Computed values

compound  symmetry  case  functional  remark  result  experimental value
Mo2IrRh  P4/mmm  +2.4% biaxial strain in the (001) plane  r2SCAN-L  -  N(E) within ~0.2 eV of E_F 0.548 states/eV per atom; Fermi velocity averaged over the Fermi surface 6.538 10⁵ m/s; E(ε) − E(0) 24.06 meV atom⁻¹; mean in-plane stress σ_∥ (positive = tensile) 11.23 GPa  -
AlAsNa3P  C2/m  -  r2SCAN  -  average high-frequency dielectric constant 6.046; mean long-wavelength refractive index 2.459  -
Cd2Pb4Se5Te  P-3m1  +1.5% equibiaxial strain in (0001)  PBEsol  -  lowest zone-center optical phonon frequency (negative if imaginary) 27.36 cm^-1  -
BaS3Zr  C2/m  -  r2SCAN  -  electron band mass 0.29 m_0  -
BiCdInMg  Pmmm  uniaxially strained by -2.4% along [001], zero transverse strain  HSE06  -  lowest zone-center optical phonon frequency (negative if imaginary) 16.54 cm^-1  -
CsO3Cl  R3m  -  RS-DDH  -  theoretical E_g (direct) 9.108 eV  -
La2N3OY2  Pm  -  HSE06  -  average volume per atom 16.0 Å3/atom  -
CaCd2Zn2Te5  R3m  -  PBEsol  -  average volume per atom 33.0 Å3/atom  -
Mg2SeTe  I-42d  -1.2% biaxial strain in the (001) plane  vdW-DF-cx  -  E(ε) − E(0) 1.120 meV atom⁻¹; mean in-plane stress σ_∥ (positive = tensile) -0.467 GPa  -
CoCu3Pt2  Cmcm  -  PBEsol  -  average volume per atom 12.6 Å3/atom  -
MgPdPt4Sb  P4/mmm  -  r2SCAN+SOC  -  N(E) within ~0.2 eV of E_F 0.373 states/eV per atom  -
AuLi  P213  keeping the AuZn lattice  SG4  -  N(E) within ~0.2 eV of E_F 0.239 states/eV per atom  -
Fe3Si4  I4/mmm  -  PET-OMat-S (machine-learned potential)  -  heat of formation -0.33 eV/atom  -
Al3Fe2Ga  C2  -0.5% equibiaxial strain in (001)  r2SCAN  -  E(ε) − E(0) 0.679 meV atom⁻¹; mean in-plane stress σ_∥ (positive = tensile) -1.759 GPa  -
Ba3Lu4O9  R32  strained +5.4% in shear between [11-20] and [1-100]  MS1  -  theoretical E_g (direct) 3.624 eV  unstrained Ba3Lu4O9 (R3): band gap 5.64 eV (powder, diffuse reflectance)
LaPtSb  P63/mmc  -  SevenNet-0 (machine-learned potential)  -  C44 19.69 GPa; polycrystalline Poisson's ratio ν (Hill average) 0.369; polycrystalline P-wave velocity 3.450 km s⁻¹; transverse elastic wave velocity in the polycrystal 1.571 km s⁻¹; Debye temperature derived from elastic moduli 178.0 K  -
orthorhombic BaSi2  Pnma  -1% axial strain in the [010] direction  CAM-B3LYP  -  theoretical band-gap energy 4.17 eV  unstrained BaSi2 (orthorhombic, BaSi2 type, Pnma): band gap 1.3 eV (300 K, indirect; one of two listed values)
ThCr2Si2-type As2BaRh2  -  -  r2SCAN  -  lowest zone-center optical phonon frequency (negative if imaginary) 80.29 cm^-1  -
CuPtSb2  P-3m1  keeping the NiCuSb2 lattice  WC  -  theoretical band-gap energy 0.00 eV  -
Si4W3  I4/mmm  strained +3.38% in shear between [110] and [001]  HSE06  -  N(E) within ~0.2 eV of E_F 0.161 states/eV per atom; E(ε) − E(0) 11.52 meV atom⁻¹; stress in shear 7.980 GPa  -
GaKSi  P-6m2  -  HSE06  doubtful: it includes the strain energy of another functional's geometry  heat of formation -0.12 eV/atom  -
BiBr5INa2Tl  P1  -  HSE06  doubtful: it includes the strain energy of another functional's geometry  excess enthalpy over a mechanical mixture of R3 Na2TlBiI6 and R3 Na2TlBiBr6 6.441 meV atom⁻¹  -
VW  Fd-3m  -  r2SCAN+SOC  doubtful  Fermi velocity averaged over the Fermi surface 4.899 10⁵ m/s  -
In7Pd5  I4mm  -  PBEsol  -  bulk modulus B 102 GPa  -